DFT results

PBE predicts that BAlSb2 (R3m) has a shear modulus (Hill average) of 39.77 GPa, a Young's modulus (Hill average) of 98.25 GPa, an elastic constant C11 of 110.0 GPa, an elastic constant C12 of 31.86 GPa, an elastic constant C13 of 31.39 GPa and an elastic constant C33 of 153.5 GPa.
LDA gives zinc-blende HgSe (F-43m) a shear modulus (Hill average) of 14.81 GPa, a Young's modulus (Hill average) of 40.94 GPa, an elastic constant C11 of 68.07 GPa, an elastic constant C12 of 52.74 GPa, an elastic constant C44 of 22.97 GPa and a Poisson's ratio (Hill average) of 0.382. Measurements on it find a shear modulus of 14.8 GPa (isotropic average of measured elastic constants), a C11 of 59.5 GPa (single crystal, 298 K), a C12 of 43.1 GPa (at 300 K, by pulse-echo sound-velocity measurements), a C44 of 22.7 GPa (ultrasonic wave velocities) and a Poisson's ratio of 0.361 (isotropic average of measured elastic constants).
PBE predicts that Cd2ZnTe3 (I-4m2) has a shear modulus (Hill average) of 15.55 GPa, a Young's modulus (Hill average) of 41.02 GPa, an elastic constant C11 of 62.17 GPa, an elastic constant C12 of 19.48 GPa and an elastic constant C13 of 31.20 GPa.
SevenNet-0 (machine-learned potential) gives PbGe9 (R3m) a shear modulus (Hill average) of 9.31 GPa, a Young's modulus (Hill average) of 25.92 GPa, an elastic constant C11 of 49.54 GPa, an elastic constant C12 of 32.23 GPa, an elastic constant C13 of 35.09 GPa and an elastic constant C33 of 58.75 GPa.
MACE-MPA-0 (machine-learned potential) predicts that normal spinel Zn2SnO4 (Fd-3m) has a shear modulus (Hill average) of 48.62 GPa, a Young's modulus (Hill average) of 131.9 GPa, an elastic constant C11 of 189.6 GPa, an elastic constant C12 of 134.1 GPa, an elastic constant C44 of 70.81 GPa and a Poisson's ratio (Hill average) of 0.356.
PET-OMat-S (machine-learned potential) gives Hf3MoN2 (Cc) a shear modulus (Hill average) of 103.9 GPa and a Young's modulus (Hill average) of 266.1 GPa.
MACE-MPA-0 (machine-learned potential) predicts that CdSc2S4 (P1) has a shear modulus (Hill average) of 10.96 GPa, a Young's modulus (Hill average) of 28.72 GPa, a highest zone-centre vibration of the computed cell of 356.9 cm⁻¹, an energy relative to the I-4 order of 17.75 meV/atom, a Poisson's ratio (Hill average) of 0.310 and a longitudinal speed of sound in a polycrystal of 3.724 km/s.
MACE-MPA-0 (machine-learned potential) predicts that ordered Mg0.2Zn0.8O (P63mc) has a shear modulus (Hill average) of 41.46 GPa, a Young's modulus (Hill average) of 112.3 GPa, an energy relative to the P3m1 order with 20% unlike pairs of 0.438 meV/atom, a Poisson's ratio (Hill average) of 0.355, a longitudinal speed of sound in a polycrystal of 6.125 km/s and a transverse speed of sound in a polycrystal of 2.905 km/s.
SevenNet-0 (machine-learned potential) predicts that PdNiGe2 (P21/c) has a shear modulus (Hill average) of 20.21 GPa and a Young's modulus (Hill average) of 57.32 GPa.
Stillinger-Weber (force field) predicts that HgZn5S5Te (P3m1) has a shear modulus (Hill average) of 13.41 GPa, a Young's modulus (Hill average) of 38.24 GPa, an elastic constant C11 of 107.7 GPa, an elastic constant C12 of 61.38 GPa, an elastic constant C13 of 88.45 GPa and an elastic constant C33 of 101.4 GPa.
PBEsol predicts that vacancy-ordered double perovskite caesium hexachloroplatinate has a shear modulus (Hill average) of 6.92 GPa, a Young's modulus (Hill average) of 17.41 GPa, an elastic constant C11 of 19.39 GPa, an elastic constant C12 of 8.34 GPa and an elastic constant C44 of 8.04 GPa.
PET-MAD-S 1.6 (machine-learned potential) gives rock-salt indium(III) arsenide a shear modulus (Hill average) of 30.17 GPa, a Young's modulus (Hill average) of 77.76 GPa, an elastic constant C11 of 133.4 GPa, an elastic constant C12 of 25.19 GPa, an elastic constant C44 of 19.98 GPa and a Poisson's ratio (Hill average) of 0.288. In experiments on InAs (F-43m), the shear modulus is 30.5 GPa (isotropic average), the Young's modulus is 76 GPa (polycrystal) and the Poisson's ratio is 0.282 (isotropic average of measured elastic constants).
PBEsol gives wurtzite boron nitride a shear modulus (Hill average) of 389.6 GPa, a Young's modulus (Hill average) of 875.0 GPa, an elastic constant C11 of 951.1 GPa, an elastic constant C12 of 139.9 GPa and an elastic constant C13 of 62.22 GPa. Experimentally, BN (cubic, F-43m) has a shear modulus of 405 GPa (polycrystal, 298 K, binderless sintered, grain size 2-12 um). Experimentally, BN (hexagonal, P63/mmc) has a Young's modulus of 85.495 GPa (ceramic, 298 K, hot-pressed, parallel to pressing).
SevenNet-0+D3(BJ) (machine-learned potential) gives In4Sb3Bi (P-4m2) a shear modulus (Hill average) of 10.97 GPa, a Young's modulus (Hill average) of 30.19 GPa, an elastic constant C11 of 56.22 GPa, an elastic constant C12 of 29.91 GPa, an elastic constant C13 of 35.43 GPa and an elastic constant C33 of 52.42 GPa.
MACE-MPA-0 (machine-learned potential) gives Sn3Si2 (R3m) a shear modulus (Hill average) of 18.12 GPa, a Young's modulus (Hill average) of 49.09 GPa, an elastic constant C11 of 83.79 GPa, an elastic constant C12 of 45.79 GPa, an elastic constant C13 of 39.42 GPa and an elastic constant C33 of 89.04 GPa.
EAM (force field) predicts that Fe7Pt (Cmmm) has a shear modulus (Hill average) of 82.00 GPa, a Young's modulus (Hill average) of 214.7 GPa, a Poisson's ratio (Hill average) of 0.309, a longitudinal speed of sound in a polycrystal of 5.372 km/s, a transverse speed of sound in a polycrystal of 2.823 km/s and an elastic Debye temperature of 412.6 K.
PET-MAD-S 1.6 (machine-learned potential) gives WS2 (tungsten disulphide) (Fd-3m) (at the lattice parameters of SnS2) a shear modulus (Hill average) of 10.94 GPa, a Young's modulus (Hill average) of 23.91 GPa, an elastic constant C11 of 19.77 GPa, an elastic constant C12 of 4.81 GPa, an elastic constant C44 of 14.11 GPa and a Poisson's ratio (Hill average) of 0.093. Measurements on WS2 (P63/mmc) find a Young's modulus of 302.4 GPa (monolayer).
EAM (force field) predicts that Ni2CoPd (P-6m2) has a shear modulus (Hill average) of 53.67 GPa, a Young's modulus (Hill average) of 144.1 GPa, an elastic constant C11 of 241.0 GPa, an elastic constant C12 of 135.7 GPa, an elastic constant C13 of 94.20 GPa and an elastic constant C33 of 244.9 GPa.
PET-MAD-S 1.6 (machine-learned potential) gives Ga4Al2P5Sb (Pm) a shear modulus (Hill average) of 42.95 GPa and a Young's modulus (Hill average) of 107.4 GPa.
PBEsol gives HgBeS2 (P63mc) a shear modulus (Hill average) of 28.99 GPa, a Young's modulus (Hill average) of 76.41 GPa, an elastic constant C11 of 92.14 GPa, an elastic constant C12 of 45.70 GPa and an elastic constant C13 of 50.09 GPa.
SevenNet-l3i5 (machine-learned potential) gives Hf3Co3GeSi2 (P-6) a shear modulus (Hill average) of 59.41 GPa, a Young's modulus (Hill average) of 160.3 GPa, an elastic constant C11 of 236.8 GPa, an elastic constant C12 of 130.3 GPa, an elastic constant C13 of 153.0 GPa and an elastic constant C33 of 251.1 GPa.
SevenNet-l3i5 (machine-learned potential) predicts that CsBa2PI2 (P-6m2) has a shear modulus (Hill average) of 10.34 GPa, a Young's modulus (Hill average) of 26.07 GPa, an elastic constant C11 of 37.54 GPa, an elastic constant C12 of 13.50 GPa, an elastic constant C13 of 8.68 GPa and an elastic constant C33 of 29.18 GPa.
EAM (force field) predicts that CuCo2Ni (P-6m2) has a shear modulus (Hill average) of 65.93 GPa, a Young's modulus (Hill average) of 173.6 GPa, an elastic constant C11 of 262.8 GPa, an elastic constant C12 of 135.1 GPa, an elastic constant C13 of 85.27 GPa and an elastic constant C33 of 282.8 GPa.
PET-OMAD-S (machine-learned potential) gives NaTlSb2Te4 (C2/m) a shear modulus (Hill average) of 17.08 GPa, a Young's modulus (Hill average) of 43.46 GPa, a Poisson's ratio (Hill average) of 0.272, a longitudinal speed of sound in a polycrystal of 2.914 km/s, a transverse speed of sound in a polycrystal of 1.630 km/s and an elastic Debye temperature of 170.7 K.
SevenNet-l3i5 (machine-learned potential) gives MgHfInC (P-6m2) a shear modulus (Hill average) of 32.01 GPa, a Young's modulus (Hill average) of 83.68 GPa, an elastic constant C11 of 156.5 GPa, an elastic constant C12 of 56.73 GPa, an elastic constant C13 of 33.85 GPa and an elastic constant C33 of 107.0 GPa.
MEAM (force field) gives MnFe4Co3 (Pm) a shear modulus (Hill average) of 65.34 GPa, a Young's modulus (Hill average) of 174.1 GPa, a Poisson's ratio (Hill average) of 0.332, a longitudinal speed of sound in a polycrystal of 5.647 km/s, a transverse speed of sound in a polycrystal of 2.832 km/s and an elastic Debye temperature of 417.8 K.
SevenNet-0 (machine-learned potential) gives ordered Hf0.5Zr0.5N (C2) a shear modulus (Hill average) of 96.19 GPa, a Young's modulus (Hill average) of 257.8 GPa, a Poisson's ratio (Hill average) of 0.340, a longitudinal speed of sound in a polycrystal of 6.207 km/s, a transverse speed of sound in a polycrystal of 3.056 km/s and an elastic Debye temperature of 446.2 K.
LDA predicts that ScNiP (F-43m) has a shear modulus (Hill average) of 88.41 GPa, a Young's modulus (Hill average) of 225.0 GPa, an elastic constant C11 of 274.1 GPa, an elastic constant C12 of 109.9 GPa and an elastic constant C44 of 92.89 GPa.
PBEsol predicts that In3GaAl2Sb6 (P-4m2) has a shear modulus (Hill average) of 24.48 GPa, a Young's modulus (Hill average) of 62.77 GPa, an elastic constant C11 of 85.80 GPa, an elastic constant C12 of 22.24 GPa and an elastic constant C13 of 36.88 GPa.
MACE-MPA-0 (machine-learned potential) predicts that NdS (neodymium monosulfide) (Fm-3m) has a shear modulus (Hill average) of 37.62 GPa, a Young's modulus (Hill average) of 97.96 GPa, an elastic constant C11 of 198.7 GPa, an elastic constant C12 of 24.45 GPa, an elastic constant C44 of 19.72 GPa and a Poisson's ratio (Hill average) of 0.302.
PET-OMat-S (machine-learned potential) gives CoPd3GeSi3 (Pm) a shear modulus (Hill average) of 54.24 GPa, a Young's modulus (Hill average) of 145.1 GPa, a Poisson's ratio (Hill average) of 0.337, a longitudinal speed of sound in a polycrystal of 5.379 km/s, a transverse speed of sound in a polycrystal of 2.666 km/s and an elastic Debye temperature of 364.9 K.
SevenNet-0 (machine-learned potential) gives LiAg2Cl6 (P321) a shear modulus (Hill average) of 4.06 GPa, a Young's modulus (Hill average) of 11.42 GPa, an elastic constant C11 of 26.06 GPa, an elastic constant C12 of 21.17 GPa, an elastic constant C13 of 14.94 GPa and an elastic constant C33 of 31.35 GPa.